Simulation summary

According to rev-vdW-DF2, the zirconium nickel arsenide ZrNiAs (space group Cmcm) has a mean atomic volume of 16.8 Å³/atom. At the r²SCAN level, the plutonium sulfide PuS (space group P6₃/mmc) (started as wurtzite) shows a mean atomic volume of 27.9 Å³/atom. Experiment gives PuS (Fm-3m) a volume of 21.14 Å³/atom (diffraction). At the r2SCAN+D3(BJ) level, C₆H₄ClNO₂ (space group P1) (at 4 GPa) shows a mean atomic volume of 9.2 Å³/atom. When C6H4ClNO2 (P1) at ambient pressure is measured, the volume is 11.08 Å³/atom (90 K, diffraction). According to r²SCAN, BaCaCu2As2 (space group P-3m1) has a mean atomic volume of 22.4 Å³/atom. At the r²SCAN level, Cd₂Zn₃S₃Te₂ (space group R3m) shows a mean atomic volume of 25.4 Å³/atom. At the PBEsol level, LuInSc2Tl4Se8 (space group C2/m) (at 0.5 GPa) shows a mean atomic volume of 25.6 Å³/atom. At the r2SCAN+D3(BJ) level, HgO (space group P3221) (-1% uniaxial strain along [11-20]) shows a mean atomic volume of 16.2 Å³/atom. Measurements on unstrained HgO (Imm2) find a volume of 16.13 Å³/atom (diffraction). At the N12 level, SrYFe2O5 (space group P4/mmm) (remark: doubtful) shows a mean atomic volume of 11.3 Å³/atom. According to PET-OMAD-S (machine-learned potential), the hafnium tin oxide HfSn₃O₈ (space group P2) has a mean atomic volume of 12.0 Å³/atom. At the PBEsol level, ordered Hf₀.₁₂₅Zr₀.₈₇₅ (space group Immm) (+1.2% biaxial strain in the (100) plane) shows a mean atomic volume of 22.6 Å³/atom. According to PBEsol, the molybdenum iron boride MoFe₃B₄ (space group Pm) has a mean atomic volume of 8.5 Å³/atom. According to HSE06+D3, C₁₈H₁₂Br₄ (space group P1̄) (-1.2% biaxial strain in the (001) plane) has a mean atomic volume of 12.9 Å³/atom. At the SevenNet-l3i5 (machine-learned potential) level, CuAlF4 (space group P-43m) (at 4 GPa) shows a mean atomic volume of 13.4 Å³/atom. According to mBEEF, TlICl₆ (space group R3̄m) has a mean atomic volume of 34.2 Å³/atom. At the AM05 level, Ti2ZnGa (space group P4/mmm) (+2.4% biaxial strain in the (001) plane) shows a mean atomic volume of 15.2 Å³/atom. According to r²SCAN, the Y-Lu-Zn-Al compound Y₂LuZn₆Al₆ (space group Fmmm) has a mean atomic volume of 17.9 Å³/atom. According to r²SCAN, cubic perovskite LaFeO₃ has a mean atomic volume of 11.8 Å³/atom. In experiments on LaFeO3 (Pnma), the volume is 12.10 Å³/atom (50 K, diffraction). At the MACE-MPA-0 (machine-learned potential) level, In₄BAs₃Sb₂ (space group Cm) shows a mean atomic volume of 28.5 Å³/atom. According to SevenNet-l3i5 (machine-learned potential), the Fe-Pd compound Fe₇Pd₂ (space group P3̄m1) has a mean atomic volume of 12.7 Å³/atom. At the rVV10 level, C₃H₆S (space group P2₁/c) (at 3 GPa) shows a mean atomic volume of 8.3 Å³/atom. At the r²SCAN level, Hf4MoSi3 (space group I4/mcm) shows a mean atomic volume of 17.2 Å³/atom. According to PBEsol, ordered ScIn₀.₈Ga₀.₂ (space group P4/mmm) has a mean atomic volume of 20.9 Å³/atom. At the PBEsol level, BaYCu2Ga2 (space group P-3m1) (-1.2% uniaxial strain along [1-100]) shows a mean atomic volume of 21.9 Å³/atom. At the r²SCAN level, Mg₃SnSe₂Te₂ (space group R3m) (+1.2% biaxial strain in the (11-20) plane) shows a mean atomic volume of 25.4 Å³/atom. At the PBEsol level, B-type Sc2O3 (space group C2/m) (at 3 GPa) shows a mean atomic volume of 10.7 Å³/atom. Experimentally, Sc2O3 (Ia-3) at ambient pressure has a volume of 11.89 Å³/atom (296 K, diffraction). At the PET-OMAD-S+D3(BJ) (machine-learned potential) level, C8H6I4 (space group P-1) shows a mean atomic volume of 15.1 Å³/atom. At the PBEsol level, HfTiNi₂Cu₂In₂ (space group P4̄m2) (P-4m2 order with 67% unlike pairs) shows a mean atomic volume of 15.1 Å³/atom. At the PET-OMat-S (machine-learned potential) level, the copper indium aluminum selenide Cu₂InAlSe₄ (space group Ama2) shows a mean atomic volume of 23.7 Å³/atom. According to PET-OMAD-S+D3(BJ) (machine-learned potential), orthorhombic I (space group Cmce) (remark: doubtful: it relaxed to a cell whose proportions differ from the given one's by over 8%) has a mean atomic volume of 35.3 Å³/atom. In the lab, it shows a volume of 42.63 Å³/atom (diffraction). At the r²SCAN level, the Zr-Ir-Pd compound ZrIr₂Pd (space group P4/mmm) shows a mean atomic volume of 15.7 Å³/atom. According to rVV10, C₈H₈Br₄ (space group P2₁/c) has a mean atomic volume of 13.0 Å³/atom. As measured, it has a volume of 13.40 Å³/atom (173 K, diffraction). At the HSE06 level, Mg2GaAl3O8 (space group R3m) shows a mean atomic volume of 9.5 Å³/atom.